DFT results

According to HSE06, orthorhombic InAu₆Cu₂ in #71 has a mean atomic volume of 17 Å³ per atom. In experiments on unstrained AuTi (Pm-3m), the volume is 17.23 Å³/atom (diffraction). At the PBEsol level, B19 AuTi in #51 (uniaxial strain ε = +0.75% along [010]) shows a mean atomic volume of 16 Å³ per atom. At the r²SCAN level, hexagonal SrCsCO₃F in #187 shows a mean atomic volume of 18 Å³ per atom. According to r²SCAN, tetragonal AlCoNbLi in #129 has a mean atomic volume of 13 Å³ per atom. According to r²SCAN, LaYbH2O4 in Pm (-1.6% biaxial strain in the (100) plane) has a mean atomic volume of 12 Å³ per atom. According to PET-MAD-S 1.6+D3(BJ) (machine-learned potential), Mg2CdZnTe4 in I-42m has a mean atomic volume of 32 Å³ per atom. According to PBEsol, orthorhombic Ru₂CeCP in #63 (+0.75% biaxial strain parallel to (001)) has a mean atomic volume of 15 Å³ per atom. At the PBEsol level, tetragonal TiHfO₄ in #113 shows a mean atomic volume of 11 Å³ per atom.